Compound & Space group & Theory & Remark & Formation energy per atom [eV atom⁻¹] & measured \\
\hline
In$_{2}$NI & R3m & PET-OMAD-S+D3(BJ) (machine-learned potential) & - & 0.0 & - \\
cobalt triphosphide (CoP$_{3}$) & Im$\bar{3}$ & PBE & - & -0.5 & formation enthalpy -204.6 kJ/mol (298 K) \\
PtPdSi & I-4m2 & LDA & doubtful: it includes the strain energy of another functional's geometry & -0.7 & - \\
chromium iron oxide CrFeO$_{3}$ & R3c & vdW-DF-cx & - & -1.8 & - \\
gallium monoselenide (GaSe) & P6$_{3}$/mmc & PET-OMAD-S (machine-learned potential) & doubtful: it includes the strain energy of another functional's geometry & -0.3 & GaSe (phase not stated): formation enthalpy -161.2 kJ/mol \\
Ba2NiTl2O6 & Aea2 & PBE+U & - & -1.8 & - \\
Sn$_{3}$STe$_{2}$ & I4/mmm & MACE-MPA-0 (machine-learned potential) & - & -0.3 & - \\
Y2ScGaN4 & R3m & r²SCAN+rVV10 & doubtful: it includes the strain energy of another functional's geometry & -1.6 & - \\
TiTaGeSi3 & C222 & r²SCAN+rVV10 & doubtful: it includes the strain energy of another functional's geometry & -0.4 & - \\
lanthanum bismuth aluminum oxide LaBiAl$_{2}$O$_{6}$ & P4/mmm & LDA & - & -3.1 & - \\
Ga2NP & P-6m2 & RPBE & doubtful: it includes the strain energy of another functional's geometry & 0.4 & - \\
lanthanum lutetium tantalum oxide LaLuTa$_{2}$O$_{8}$ & C2 & PBE & doubtful: it includes the strain energy of another functional's geometry & -3.2 & - \\
manganese vanadium carbide MnVC$_{2}$ & Amm2 & r2SCAN & doubtful: it includes the strain energy of another functional's geometry & 0.3 & - \\
Ag2GaAlS4 & Ama2 & r²SCAN+rVV10 & - & -0.7 & - \\
BaSrZr2O6 & P4/mmm & MACE-MPA-0+D3(BJ) (machine-learned potential) & - & -3.5 & - \\
Ba2FeTaO6 & P4/mmm & MS2 & not the ground state; doubtful: it includes the strain energy of another functional's geometry & -2.7 & - \\
Ca-Au compound CaAu$_{5}$ & P6/mmm & MACE-MPA-0 (machine-learned potential) & - & -0.4 & - \\
SnSiO$_{4}$ & P2$_{1}$ & LDA & doubtful: it includes the strain energy of another functional's geometry & -2.3 & - \\
titanium molybdenum nitride Ti$_{3}$MoN$_{2}$ & C222 & PBE & - & -1.1 & - \\
In$_{2}$AsSb & P$\bar{4}$m2 & PET-OMat-S (machine-learned potential) & - & -0.2 & - \\
PdNi3Al4 & P4/mmm & vdW-DF-C09 & doubtful: it includes the strain energy of another functional's geometry & -0.7 & - \\
Ag$_{3}$PS$_{3}$ & R3c & r2SCAN & - & -0.2 & - \\
Pt4TeS3Se4 & P3m1 & PBE & doubtful: it includes the strain energy of another functional's geometry & -0.3 & - \\
rhodium ditelluride (RhTe$_{2}$) & Pnnm & PET-OMat-S (machine-learned potential) & - & -0.4 & - \\
InAlP2 & P-4m2 & PBE+D3 & doubtful: it includes the strain energy of another functional's geometry & -0.4 & - \\
lutetium(III) phosphate (LuPO$_{4}$) & P6$_{4}$22 & MACE-MPA-0 (machine-learned potential) & - & -3.2 & LuPO4 (I41/amd): formation enthalpy -1956 kJ/mol, or -3.378 eV/atom (powder, 298.15 K, oxide-melt solution calorimetry) \\
palladium rhenium telluride PdReTe$_{4}$ & P$\bar{3}$m1 & LDA & doubtful: it includes the strain energy of another functional's geometry & 0.0 & - \\
hafnium zirconium titanium nitride HfZr$_{2}$TiN$_{4}$ & P4mm & BLYP & doubtful: it includes the strain energy of another functional's geometry & -1.6 & - \\
tantalum iridium oxide TaIr$_{3}$O$_{8}$ & Cmmm & PBEsol & doubtful: it includes the strain energy of another functional's geometry & -1.4 & - \\
Al3GaAs4 & P3m1 & PBEsol & - & -0.4 & - \\
copper dichloride (CuCl$_{2}$) & P$\bar{3}$m1 & MACE-MPA-0 (machine-learned potential) & doubtful: it includes the strain energy of another functional's geometry & -0.5 & CuCl2 (C2/m): formation enthalpy -220.1 kJ/mol (298 K) \\
InAl$_{2}$BP$_{4}$ & P3m1 & PET-MAD-S 1.6 (machine-learned potential) & - & -0.3 & - \\